DFT results

At the r²SCAN level, CoCuFeN4NiSr2 (P2) shows a total magnetic moment per atom of 0.10 μB per atom.
At the r²SCAN+rVV10 level, Sc2VTe5 (C2/m) shows a mean atomic volume of 28.4 A^3/atom.
At the r²SCAN level, CoZnZr3 (Cmcm) shows a maximum local magnetic moment of 1.18 μ_B, a magnetization of 0.15 T, an absolute DOS spin polarization at E_F of 26 % and an energy of the lowest non-ferromagnetic order relative to the ferromagnetic state of 34 meV per magnetic atom.
According to r²SCAN, Cu3LaO6 (P31m) has a calculated minimum direct band gap of 1.03 eV.
According to r²SCAN, the (101) surface plane of AuGaSe2 (C2) has an E_surf of 0.24 J m⁻².
According to HSEsol, (NO2)Zr4(NO3)(PO4)(SO4)F11 (P1) has a mean atomic volume of 20.2 A^3/atom.
At the r²SCAN level, OZr3 (P63/mmc) shows a mean atomic volume of 18.1 A^3/atom. Measurements on OZr3 (R-3c) find a volume of 17.83 Å³/atom (diffraction).
According to an optimally tuned hybrid with spin-orbit coupling, stibiocolumbite (NbO4Sb) has a calculated VBM–CBM gap of 4.01 eV. Experimentally, it has a band gap of 3.1 eV (powder).
According to r²SCAN, TaCo3B2 (P21/m) has an incompressibility of 271 GPa.
According to r²SCAN, C5Cr12Ti12 (F-43m) has a density of 5.36 g/cc, an energy above the convex hull of competing phases of 162 meV atom⁻¹, a cohesive energy of 4.92 eV atom⁻¹ and a total DOS at the Fermi energy of 0.39 per eV per atom.
According to r²SCAN+rVV10, BiInTe3 (P21/m) has a formation energy per atom of -0.23 eV atom⁻¹.
At the HSE level, B2CS2Si (R-3m) shows a calculated minimum direct band gap of 3.86 eV.
According to r²SCAN, BiNTi3 (Pm-3m) has an incompressibility of 139 GPa.
According to r²SCAN+U+rVV10, CF7Ti (P21) has a calculated minimum direct band gap of 4.14 eV.
According to r²SCAN+rVV10, SrTe4Y2 (Cmcm) has a total magnetic moment per atom of 0.00 μB per atom.
According to r²SCAN, MgHfO3 (magnesium hafnate) (R-3) has a formation energy per atom of -3.41 eV atom⁻¹.